## Ta4Pt5Pd in P4/mmm
PBEsol+SOC results
calculated bandgap energy: 0.00 eV

## Cd₂SnSe₃S in No. 8, +3.6% uniaxial strain along [001]
DFT (PBEsol) results
harmonic mean of the directional hole effective masses: 0.293 m_0
strain energy: 4.199 meV atom⁻¹
tension-positive uniaxial stress: 1.442 GPa

## intermetallic NbPd₂ in No. 71, at 12 GPa
DFT (r2SCAN) results
density of states within about 0.2 eV of the Fermi energy: 0.555 states/eV per atom
⟨vF⟩: 6.100 10⁵ m/s

## Fe6CoSi in P4/mmm, +1% biaxial strain in the (110) plane
DFT (PBEsol) results
a: 3.937 angstrom
c: 5.604 angstrom
ρ: 8.072 g cm⁻³
⟨dNN⟩: 2.416 angstrom
shortest Si–neighbor distance in the first coordination shell: 2.417 angstrom
longest Si–neighbour distance in the first coordination sphere: 2.417 angstrom

## copper zinc zirconium sulfide Cu₂ZnZrS₄ in No. 31
BLYP results
harmonic mean of the directional hole effective masses: 1.149 m_0

## strontium iridium germanide SrIrGe₃ in No. 107
DFT (PBEsol) results
atomic volume: 20.0 Å³ per atom

## intermetallic Cu₂Ag₃Sn in No. 65
DFT (PBEsol) results
E_f: 0.07 eV/atom

## lead bismuth indium sulfide Pb₂BiInS₅ in No. 36
DFT (PBEsol) results
harmonic mean of the directional hole effective masses: 0.446 m_0

## calcium magnesium chromium selenide CaMg₂CrSe₄ in No. 69
DFT (r2SCAN) results
remark: not the ground state
net magnetic moment μ: 0.00 Bohr magnetons per atom

## WV₂S₂Se₄ in No. 156, +1.5% shear strain between [11-20] and [1-100]
HSE06+D3(BJ) results
calculated bandgap energy: 0.70 eV

## Ga2Al2AsSb3 in C2
DFT (PBEsol) results
remark: doubtful
mean clamped-ion dielectric constant: 14.92
mean long-wavelength refractive index: 3.863

## intermetallic Mo₂NbW₅ in No. 65
hybrid DFT (HSE06) results
density of states within about 0.4 eV of the Fermi energy: 0.349 states/eV per atom

## intermetallic Ti₄VIn₃ in No. 139, +2% uniaxial strain along [100]
DFT (PBEsol) results
density of states within about 0.2 eV of the Fermi energy: 0.633 states/eV per atom
strain energy: 2.131 meV atom⁻¹
tension-positive uniaxial stress: 2.000 GPa

## ZrTa3C4 in C2/m
WC results
density of states within about 0.2 eV of the Fermi energy: 0.301 states/eV per atom

## In₂TaPO₈ in No. 65, at 6 GPa
DD-r2SCANH results
calculated minimum vertical band gap: 3.825 eV

## intermetallic Hf₆RuRh in No. 139
PET-OMat-S (machine-learned potential) results
atomic volume: 19.6 Å³ per atom

## magnesium cadmium mercury telluride MgCd₂Hg₂Te₅ in No. 119, +2% uniaxial strain along [001]
PET-MAD-S 1.6 (machine-learned potential) results
strain energy: 0.838 meV atom⁻¹
tension-positive uniaxial stress: 0.406 GPa

## Ti2Fe2Rh2SiAl in P-4m2
PBEsol+SOC results
net magnetic moment μ: 0.12 Bohr magnetons per atom

## vanadium molybdenum oxide V₂MoO₈ in No. 35, -1.5% uniaxial strain along [100]
DFT (r2SCAN) results
a: 3.600 angstrom
b lattice parameter: 19.30 angstrom
c: 4.110 angstrom
ρ: 3.789 g cm⁻³
⟨dNN⟩: 1.723 angstrom
shortest Mo–neighbor distance in the first coordination shell: 1.698 angstrom
experimental value: V2MoO8 (Cmm2): a = 3.62, b = 19.4, c = 4.13 Å (diffraction, on the paper's own axes)

## intermetallic TaRh₂ in No. 71
DFT (r2SCAN) results
atomic volume: 15.1 Å³ per atom

## CoNi7Si2 in I4/mmm
DFT (PBEsol) results
remark: not the ground state; doubtful
E_f: -0.23 eV/atom

## hafnium zirconium silicide HfZrSi₂ in No. 123, +2% uniaxial strain along [100]
DFT (r2SCAN) results
remark: without LO-TO splitting
maximum zone-center phonon frequency (no LO-TO splitting): 358 1/cm

## IrCu4 in Immm
DFT (PBEsol) results
ρ: 12.30 g cm⁻³
⟨dNN⟩: 2.497 angstrom
a: 2.533 angstrom
b lattice parameter: 3.685 angstrom
c: 12.91 angstrom
Cu-site bond length averaged over the 12 nearest neighbours: 2.567 angstrom

## LuScH₂Br₄ in No. 174
r2SCAN+D3(BJ) results
atomic volume: 20.1 Å³ per atom

## Y2TiN3 in Cmmm
DFT (PBEsol) results
E_f: -1.68 eV/atom

## CaNi2Al in P4/mmm
PBEsol+DMFT results
max. long-lived d moment (PM state): 0.050 μ_B
largest instantaneous d-shell magnetic moment: 0.905 μ_B
mass enhancement m*/m: 1.167

## intermetallic FeCo₃Pd in No. 2, +0.5% uniaxial strain along [010]
DFT (PBEsol) results
density of states within about 0.4 eV of the Fermi energy: 1.055 states/eV per atom
spin polarisation near the Fermi level: -56.82 %
maximum site-projected spin moment: 2.696 μ_B
strain energy: 0.207 meV atom⁻¹
tension-positive uniaxial stress: 1.135 GPa

## NiGe3S4 in Pmmm
SevenNet-0 (machine-learned potential) results
atomic volume: 18.2 Å³ per atom

## C7H5Br2NO2 in P-1
rVV10 results
remark: doubtful
conduction-band effective mass: 5.50 m_0

## Ba₂MgS₂Br₂ in No. 139, +1.2% biaxial strain in the (001) plane
r2SCAN+D4 results
calculated bandgap energy: 3.05 eV

## Fe₅BGe₂ in No. 140, on the lattice of Fe5BSi2
DFT (PBEsol) results
bulk modulus B0: 256 GPa

## titanium indium gallium nitride Ti₆InGaN₂ in No. 123
hybrid DFT (HSE06) results
calculated bandgap energy: 0.00 eV